[SevenNet-l3i5 (machine-learned potential)] Pb₄SSe₂Te (space group No. 160), R3m ordered phase, 30% dissimilar pairs: volume per atom = 31 Å3/atom
[HSE06] rock-salt SnS (space group No. 225), at 3 GPa: volume per atom = 23 Å3/atom [expt.: SnS (Fm-3m) at ambient pressure: volume 24.39 Å³/atom (diffraction)]
[PET-OMat-S+D3(BJ) (machine-learned potential)] RuIn₃ (space group No. 136), +1% biaxial strain parallel to (110): volume per atom = 23 Å3/atom
[r²SCAN] WPd₇ (space group No. 225): volume per atom = 15 Å3/atom
[PBEsol] Ba₂ZnS₃ (space group No. 62): volume per atom = 26 Å3/atom [expt.: volume 26.74 Å³/atom (diffraction)]
[rMS-RPBEl] CaPdAgSn₂ (space group No. 119): volume per atom = 24 Å3/atom
[PBEsol] ScInSe₂ (space group No. 164): volume per atom = 25 Å3/atom
[HSE06] Li3CuBr6 (space group R3): volume per atom = 23 Å3/atom
[r²SCAN] Ti₃MoCu₃ (space group No. 160), at 3 GPa: volume per atom = 14 Å3/atom
[PBEsol] Mg₂Sc₆O (space group No. 225), at 4.5 GPa: volume per atom = 19 Å3/atom
[SevenNet-l3i5 (machine-learned potential)] Tl₂PdF₃I (space group No. 38): volume per atom = 24 Å3/atom
[r²SCAN+D3(BJ)] CTe₂ (space group No. 60), at 0.5 GPa: volume per atom = 33 Å3/atom